DFT results

hexagonal LiF2H (P63/mmc), neutral H vacancy (V_H), simulation box of 32 atoms / ωB97X (remark: doubtful) / calculated widest band gap in the vicinity of the Fermi level 9.678 eV
rhombohedral Ga6AlPAs6 (R3m), neutral native Al interstitial (Al_i), simulation box of 42 atoms / DFT (r2SCAN) / calculated widest band gap in the vicinity of the Fermi level 0.565 eV / calculated ε(lowest unoccupied) − ε(highest occupied) 0.000 eV
HfPtS2Se2 (P3m1), neutral Pt vacancy, 24-atom cell / HSE06+D3(BJ) / calculated widest band gap in the vicinity of the Fermi level 0.838 eV / calculated ε(lowest unoccupied) − ε(highest occupied) 0.838 eV
pyrochlore Ca2Ta2O7, substitutional Au on the Ca site (Au_Ca), substitution level 1/8 / HSE12s (remark: doubtful) / calculated widest band gap in the vicinity of the Fermi level 1.933 eV
hexagonal ZnTe (P63mc), substitutional Ca on the Zn site (Ca_Zn), substitution level 1/18 / GW (G₀W₀@r2SCAN) / calculated widest band gap in the vicinity of the Fermi level 2.390 eV / calculated ε(lowest unoccupied) − ε(highest occupied) 2.390 eV [observed: ZnTe (P63mc): band gap 2.3 eV (nanostructure, micro-photoluminescence of single nanowires at room temperature)]
monoclinic MgZnSiO4 (C2/m), substitutional Ge on the Si site (Ge_Si), substitution level 1/4 / hybrid DFT (HSE06) / calculated widest band gap in the vicinity of the Fermi level 4.864 eV / calculated ε(lowest unoccupied) − ε(highest occupied) 4.864 eV
Ba2BiTaO6 (C2/m), substitutional Al impurity at the Bi site, 1 in 4 / PBE0 / calculated widest band gap in the vicinity of the Fermi level 4.738 eV / calculated ε(lowest unoccupied) − ε(highest occupied) 4.738 eV [observed: Ba2BiTaO6 (R-3): band gap 3.2 eV (film, 40 nm, optical absorption)]
tetragonal GaAl4N2P3 (I-4m2), substitutional Pb on the Al site (Pb_Al) (site 1 of 2), substitution level 1/20 / CAM-B3LYP / calculated widest band gap in the vicinity of the Fermi level 2.841 eV / calculated ε(lowest unoccupied) − ε(highest occupied) 2.841 eV / net spin magnetization integrated over the cell 1 Bohr magnetons / maximum local spin moment 0.192 Bohr magnetons
orthorhombic Cu2SiS3 (Cmc21) / mTASK / calculated widest band gap in the vicinity of the Fermi level 2.086 eV / calculated ε(lowest unoccupied) − ε(highest occupied) 2.086 eV [observed: Cu2SiS3 (phase not stated): band gap 2.56 eV]
triclinic Sn4Ge4SeTe7 (P1), neutral Se antisite on the Te site (Se_Te) (site 3 of 7), simulation box of 32 atoms / HISS / calculated widest band gap in the vicinity of the Fermi level 0.610 eV / calculated ε(lowest unoccupied) − ε(highest occupied) 0.610 eV
cubic WN2 (Fd-3m), substitutional S on the N site (S_N), substitution level 1/16 / DFT (r2SCAN) / calculated widest band gap in the vicinity of the Fermi level 1.064 eV / calculated ε(lowest unoccupied) − ε(highest occupied) 0.000 eV
monoclinic InAl5P2Sb4 (Cm) / HSEsol / calculated widest band gap in the vicinity of the Fermi level 1.070 eV / calculated ε(lowest unoccupied) − ε(highest occupied) 1.070 eV
tetragonal ordered In0.25Al0.75Sb (I-42m) / hybrid DFT (HSE06) / calculated widest band gap in the vicinity of the Fermi level 1.597 eV / calculated ε(lowest unoccupied) − ε(highest occupied) 1.597 eV
tetragonal Zr3GeO8 (I-42m), substitutional Sn on the Zr site (Sn_Zr) (8-fold site), substitution level 1/6 / hybrid DFT (HSE06) / calculated widest band gap in the vicinity of the Fermi level 4.842 eV / calculated ε(lowest unoccupied) − ε(highest occupied) 4.842 eV
monoclinic Cs3RbAg2Bi2 (Pm), substitutional K on the Cs site (K_Cs) (site 1 of 3), 8.33% K doping / hybrid DFT (HSE06) / calculated widest band gap in the vicinity of the Fermi level 1.216 eV / calculated ε(lowest unoccupied) − ε(highest occupied) 1.216 eV
tetragonal Ag2CuPS4 (I-4) / GW (G₀W₀@r2SCAN) / calculated widest band gap in the vicinity of the Fermi level 2.063 eV / calculated ε(lowest unoccupied) − ε(highest occupied) 2.063 eV